At the r2SCAN level, NbRu5CoAl5 [I-4m2] shows a V/N of 13 Å^3/atom.
At the rev-vdW-DF2 level, SrBi2O4 [C2/m] shows a V/N of 18 Å^3/atom.
According to SOGGA, monoclinic Cl3LiSn [Pm] has a V/N of 27 Å^3/atom.
At the MACE-MPA-0 (machine-learned potential) level, tetragonal Co2ErZr [P4/mmm] shows a V/N of 17 Å^3/atom.
At the r2SCAN level, monoclinic Ge4Ni3Pt3 [Cm] (at a pressure of 5 GPa) shows a V/N of 14 Å^3/atom.
According to SevenNet-0 (machine-learned potential), tetragonal BaK2O4Pt [I-4m2] (biaxial ε∥ = -1%, (001) plane) has a V/N of 18 Å^3/atom.
At the r2SCAN level, UAu2Si2 [P4/nmm] (remark: not the ground state) shows a V/N of 19 Å^3/atom.
According to r2SCAN, rhombohedral Ag2HfO6S [R3] has a V/N of 12 Å^3/atom.
According to HISS, CoPt7 [Fm-3m] (-2% biaxial strain in the (001) plane) (remark: doubtful) has a V/N of 15 Å^3/atom.
According to MACE-MPA-0 (machine-learned potential), monoclinic AgGaOS [P21/c] has a V/N of 19 Å^3/atom.
According to rev-vdW-DF2, orthorhombic Cd2CuO4Sn [Imm2] has a V/N of 15 Å^3/atom.
According to PBEsol, hexagonal CuPbSc [P-62m] (biaxial ε∥ = -1.6%, (10-10) plane) has a V/N of 19 Å^3/atom.
According to PBEsol, Cs2RuCl5Br [I4mm] (+1.5% uniaxial strain along [100]) has a V/N of 30 Å^3/atom.
At the PBEsol level, tetragonal CdMgSTe [I-4m2] (at a pressure of 2 GPa) shows a V/N of 22 Å^3/atom.
According to SevenNet-l3i5 (machine-learned potential), hexagonal AgErSi [P-62m] has a V/N of 20 Å^3/atom.
At the PBEsol level, monoclinic ordered RuAs1.5P0.5 [Pm] (biaxial ε∥ = -2.4%, (001) plane) shows a V/N of 15 Å^3/atom.
At the PBEsol level, Sc4CoRu3C8 [I-42m] shows a V/N of 11 Å^3/atom.
At the SevenNet-0+D3(BJ) (machine-learned potential) level, hexagonal O2Ti [P6222] (initial structure: P6222) shows a V/N of 20 Å^3/atom. In experiments on O2Ti (P42/mnm), the volume is 10.39 Å³/atom (diffraction).
At the r2SCAN level, orthorhombic CuTa9 [Cmmm] shows a V/N of 18 Å^3/atom.
According to r2SCAN, Ga2Al4As3Bi3 [P3m1] has a V/N of 27 Å^3/atom.
At the PBEsol level, triclinic Cl6GaPd [P-1] shows a V/N of 21 Å^3/atom.
According to PBEsol, tetragonal Ni7V [I4/mmm] has a V/N of 11 Å^3/atom.
At the r2SCAN level, orthorhombic Bi2Se3 [Pnma] (biaxial ε∥ = +0.75%, (001) plane) shows a V/N of 30 Å^3/atom. Measurements on unstrained Bi2Se3 (Pnma) find a volume of 28.11 Å³/atom (diffraction).
At the PBEsol level, hexagonal Mg5Y [P6/mmm] shows a V/N of 25 Å^3/atom.